Calculations on Ru3Ga2Ge3 [P-1] with r2SCAN meta-GGA yield a formation energy per atom of -0.34 eV per atom. With HSE06 hybrid DFT, we obtain for zircon-type LaVO4 a calculated band-gap energy of 4.58 eV. In the lab, LaVO4 (P21/c) shows an optical gap of 3.4 eV (roughly, from a Tauc plot that assumes an indirect gap, at room temperature, by diffuse reflectance, on a polycrystal).